When BaSrPdAg3Ga4 (I212121) (ε_[001] = +1.5%, uniaxial) is calculated with HSE, the atomic volume is 23 Å^3/atom. When Mg2RuFeO6 (R3) (R3 site ordering, fraction of unlike pairs = 54%) is calculated with PET-OMat-S (machine-learned potential), the atomic volume is 11 Å^3/atom. We ran SevenNet-0 (machine-learned potential) on Cs2Tl3I2Br3 (C2/m) and found that its atomic volume is 47 Å^3/atom. We ran GGA-PBEsol on Fe5Pt4Co (P4/mmm) and found that its atomic volume is 13 Å^3/atom. We ran r²SCAN on HfZn3AlGa2 (C2/m) (C2/m order with 33% unlike pairs) and found that its atomic volume is 18 Å^3/atom. When Hf3Zr3PdSb2 (P-62m) is calculated with PET-OMat-S (machine-learned potential), the atomic volume is 22 Å^3/atom. We ran MACE-MPA-0 (machine-learned potential) on Ba2MgSeO6 (Fm-3m) (+2.4% isotropic strain within the (001) plane) and found that its atomic volume is 13 Å^3/atom. We ran r²SCAN on Sr4Au3Sb (I4/mmm) (+2% isotropic strain within the (001) plane) and found that its atomic volume is 30 Å^3/atom. We ran HISS on NbAgCu4 (F-43m) and found that its atomic volume is 13 Å^3/atom. When W4Ru3Ir (Fmm2) is calculated with SG4, the atomic volume is 15 Å^3/atom. We ran DFT-LDA on VPtSe2Te2 (Cm) (parallel (FM) spin order) (remark: doubtful) and found that its atomic volume is 21 Å^3/atom. When In4NPBi2 (P3m1) (at 8 GPa) is calculated with r²SCAN, the atomic volume is 23 Å^3/atom. We ran rVV10 on C22H12Se4 (P-1) and found that its atomic volume is 11 Å^3/atom. We ran PET-OMAD-S (machine-learned potential) on Ba2FeCu3Ga10 (Cm) and found that its atomic volume is 18 Å^3/atom. When Cu2ZnGeSe4 (I-4) is calculated with GGA-PBEsol, the atomic volume is 21 Å^3/atom. In experiments on Cu2ZnGeSe4 (I-42m), the volume is 21.73 Å³/atom (diffraction). We ran GGA-PBEsol on MnCo8Pt2Pd (Amm2) and found that its atomic volume is 12 Å^3/atom. When Zr4Cu3 (I4/mmm) is calculated with SOGGA, the atomic volume is 18 Å^3/atom. When Hg2SO4 (P2/c) (-1.2% biaxial strain in the (001) plane) is calculated with MACE-MPA-0+D3(BJ) (machine-learned potential), the atomic volume is 17 Å^3/atom. When unstrained Hg2SO4 (P2/c) is measured, the volume is 16.61 Å³/atom (diffraction). When Sc4RhAu2Ga (R-3m) is calculated with MACE-MPA-0 (machine-learned potential), the atomic volume is 19 Å^3/atom. When Zr3TiSb2As2 (P-6m2) (P3m1 site ordering, fraction of unlike pairs = 15%) is calculated with r²SCAN, the atomic volume is 22 Å^3/atom. When C14H16Cl2N2O6 (P-1) (P = 4 GPa) is calculated with r2SCAN+D3(BJ), the atomic volume is 8 Å^3/atom. When C14H16Cl2N2O6 (P-1) at ambient pressure is measured, the volume is 9.91 Å³/atom (180 K, diffraction). When NiCu4Ag4 (I4/mmm) is calculated with r²SCAN, the atomic volume is 14 Å^3/atom. We ran PET-OMat-S (machine-learned potential) on TiTaCo5Pt (Pmm2) and found that its atomic volume is 12 Å^3/atom. When HgSnGaF6 (P3) is calculated with rev-vdW-DF2, the atomic volume is 15 Å^3/atom.